DFT results

crystal & symmetry & case & method & volume per atom [Å³ per atom] & experiment \\
\hline
Rb2Zn3S4 & Ibam & - & DFT-HSE06 & 24.6 & - \\
Cs3(SeH)Se & P2_1/c & - & r2SCAN+rVV10 & 38.8 & - \\
Ba6Sc2Al4O15 & P2/c & - & DFT-r2SCAN & 15.0 & - \\
ZnMoO4 & P-1 & - & r2SCAN+U & 14.4 & volume = 14.27 Å³/atom (diffraction) \\
barium nitridoborate & P2_12_12_1 & - & DFT-HSE06 & 19.3 & volume = 19.25 Å³/atom (diffraction) \\
BiSb3S6 & Pmc2_1 & - & r2SCAN+rVV10 & 24.7 & - \\
Cu2CdSiSeS3 & Cm & - & DFT-r2SCAN & 19.8 & - \\
W2Be & I4/mcm & spin-paired calculation & DFT-r2SCAN & 13.0 & - \\